r²SCAN0 gives W an isotropic shear modulus of 196 GPa, an orientation-averaged Young's modulus of 494 GPa, a Poisson's ratio (polycrystalline average) of 0.263, a C11 of 620 GPa, a C12 of 210 GPa and a C13 of 210 GPa. In the lab, it shows a shear modulus of 157 GPa (polycrystal, 298 K, typical value, isotropic), a Young's modulus of 405 GPa (293 K), a Poisson's ratio of 0.28 (bcc), a C11 of 522.4 GPa (single crystal, 300 K) and a C12 of 198 GPa (bcc).
AM05 predicts that HgIn2Te4 (space group I-42m) has an isotropic shear modulus of 13.5 GPa, an orientation-averaged Young's modulus of 33.8 GPa, a Poisson's ratio (polycrystalline average) of 0.253, a C11 of 35.5 GPa, a C12 of 21.1 GPa and a C13 of 15.3 GPa. In the lab, it shows a C11 of 43.1 GPa (defect stannite, single crystal, ultrasonic pulse superposition), a C12 of 25.4 GPa (defect stannite, single crystal, ultrasonic pulse superposition) and a C13 of 21.8 GPa (defect stannite, single crystal, ultrasonic pulse superposition).